Computed values

We ran r²SCAN+rVV10 on tetragonal Sr2Na2OTe2 [I4/mmm] and found that its net magnetization is 0.0 μB per atom.
When perovskite CoMgH3 is calculated with DFT (r2SCAN), the largest atom-resolved magnetic moment is 1.14 Bohr magnetons, the magnetization is 0.00 T and the energetic preference for ferromagnetism over the lowest-lying alternative ordering is -208 meV per magnetic atom.
When monoclinic Pd2FeNaO6 [P21/m] is calculated with r²SCAN+U, the ρ_calc is 4.94 g/cc.
We ran r²SCAN+U on rhombohedral FeMn2SbO6 [R3] and found that its average volume per atom is 11 Å³/atom.
When CdBi2Cs4Cl12 (R-3m) is measured, the optical gap is 3.2 eV (powder, diffuse reflectance). When rhombohedral CdBi2Cs4Cl12 [R-3m] is calculated with hybrid DFT (HSE06), the computed energy band gap is 3.9 eV.
When orthorhombic Fe2K5P4 [I222] is calculated with DFT (r2SCAN), the computed energy band gap is 0.0 eV.
When monoclinic Mo3Fe3Li2O8 [C2/m] is calculated with r²SCAN+U, the ρ_calc is 5.87 g/cc and the E_compound − E_competing phases is 154 meV/atom.
In experiments on CdCr2Se4 (Fd-3m), the density is 5.68 g/cm³ (spinel). We ran DFT (PBE) on spinel cadmium selenochromite [Fd-3m] and found that its ρ_calc is 5.53 g/cc, its E_compound − E_competing phases is -7 meV/atom and its atomisation energy per atom is 3.35 eV atom⁻¹.
When cubic GdLiCs2I6 [Fm-3m] is calculated with DFT (PBE), the net magnetization is 0.0 μB per atom.
Experiment gives Pb4SeBr6 (Imm2) an optical gap of 1.6 eV (single crystal, 298 K, approximate value, reflectance). We ran DFT (r2SCAN) on orthorhombic Pb4SeBr6 [Imm2] and found that its computed energy band gap is 2.3 eV.
Experimentally, SnNiY (Pnma) has a volume of 20.23 Å³/atom (diffraction). When orthorhombic SnNiY [Pnma] is calculated with DFT (PBE), the average volume per atom is 21 Å³/atom.
We ran hybrid DFT (HSE06) on monoclinic BaRbAsO4 [C2/m] and found that its average volume per atom is 17 Å³/atom.